Calculated properties

vacancy-ordered double perovskite Cs₂PtI₆, +1.5% equibiaxial strain in (111), other strain components zero by r2SCAN meta-GGA (remark: doubtful) → orientationally averaged effective hole mass (harmonic average) 0.983 m0
barium zinc oxide (Ba₂ZnO₃) [Immm, No. 71], +1% uniaxial deformation along [100] by DSH → theoretical band-gap energy 3.20 eV
CdSbO2Cl [C2/m] by SOGGA → atomic volume 16.6 Å³ per atom
intermetallic Mn₄Fe₂GaSn [Pmmm, No. 47] by r2SCAN-L (remark: doubtful: it includes the strain energy of another functional's geometry) → formation energy from the elements 0.02 eV per atom
GeSi₂ [P-3m1, No. 164], biaxially strained by +1.2% in the (0001) plane by r2SCAN0 → theoretical band-gap energy 1.53 eV
intermetallic Cs₂PtBi₂ [Cmcm, No. 63] by DFT (PBEsol) → GH 6.17 GPa, aggregate Young's modulus Y (VRH) 16.16 GPa, isotropic Poisson ratio (VRH) 0.309, isotropic aggregate VP 1.742 km/s, polycrystalline shear wave velocity 0.915 km/s
α-NbO₂ by vdW-DF3-opt1 → theoretical band-gap energy 0.42 eV; vs measured: band gap = 0.88 eV
PbMn₂STe₂ [Imm2, No. 44] by r2SCAN meta-GGA (remark: not the ground state) → effective mass of electrons 1.35 m0
ruthenium cobalt nickel silicide (RuCoNi₂Si₈) [R-3m, No. 166], at 12 gigapascals by r2SCAN meta-GGA → lattice constant a 3.732 Å, c-axis length 37.36 Å, ρ_calc 5.550 g/cm^3, mean nearest-neighbour (NN) spacing 2.275 Å, shortest Si–X distance (X in the first shell) 2.233 Å, maximum distance from Si to its first-shell neighbors 2.879 Å
intermetallic PtCoAl [Pnma, No. 62] by MACE-MPA-0 (machine-learned potential) (remark: without LO-TO splitting) → highest optical phonon frequency at Γ 297 cm^-1
intermetallic HfZrRuCo [F-43m, No. 216] by DFT (PBEsol) → elastic-constant Debye temperature TD 326.5 K
palladium silicide (Pd₆Si) [P4/mmm, No. 123], at 6 gigapascals by HSE06 hybrid DFT → density of electronic states g(E) within roughly 0.2 eV on either side of the Fermi level 0.308 states/eV per atom
CO₂ [P4₂/mnm, No. 136], at 1 gigapascals by PBEsol+D3 → atomic volume 12.7 Å³ per atom; vs measured: CO2 (Pa-3) at ambient pressure: volume = 14.82 Å³/atom (150 K, diffraction)
barium magnesium silver silicide (BaMg₂AgSi) [I4mm, No. 107] by PBEsol+SOC → density of electronic states g(E) within roughly 0.2 eV on either side of the Fermi level 0.439 states/eV per atom
intermetallic Ta₂WFe [P4/mmm, No. 123], opposite spins on successive (100) layers by r2SCAN meta-GGA (remark: doubtful: it includes the strain energy of another functional's geometry) → E − EFM (reference started ferromagnetic) 103.7 meV per Fe atom
Pb₂TeSe [P4/mmm, No. 123] by PET-MAD-S 1.6 (machine-learned potential) → atomic volume 29.3 Å³ per atom
Cu3IrAl8 [Pm-3m] by r2SCAN meta-GGA → ρ_calc 5.155 g/cm^3, mean nearest-neighbour (NN) spacing 2.499 Å, lattice constant a 5.777 Å, ⟨d⟩ from the Al site to its 4 NNs 2.502 Å
magnesium tantalum boride (MgTa₂B₆) [P6/mmm, No. 191] by GAM → c33 561.4 GPa, c44 332.6 GPa, isotropic Poisson ratio (VRH) 0.126, isotropic aggregate VP 8.571 km/s, polycrystalline shear wave velocity 5.607 km/s, elastic-constant Debye temperature TD 889.8 K
scandium iridium ruthenium boride (ScIrRuB₂) [I-4m2, No. 119] by HSE06 hybrid DFT → theoretical band-gap energy 0.00 eV
Ag₄SiGeS₆ [P1, No. 1], -2% uniaxial deformation along [100] by HSE06 hybrid DFT → theoretical lowest direct bandgap 2.123 eV
LiZnSeH [R-3m] by DFT (PBEsol) → effective mass of electrons 0.46 m0
CoCN2 [P63/mmc] by DFT-LDA → density of electronic states g(E) within roughly 0.2 eV on either side of the Fermi level 0.332 states/eV per atom
Cd₄SnSe₂Te₃ [Imm2, No. 44] by PET-OMAD-S (machine-learned potential) → GH 24.44 GPa, aggregate Young's modulus Y (VRH) 64.04 GPa, isotropic Poisson ratio (VRH) 0.310, isotropic aggregate VP 3.527 km/s, polycrystalline shear wave velocity 1.850 km/s, elastic-constant Debye temperature TD 208.5 K
MgBe₄SSe₄ [R3m, No. 160] by DFT (PBEsol) → orientationally averaged effective hole mass (harmonic average) 0.580 m0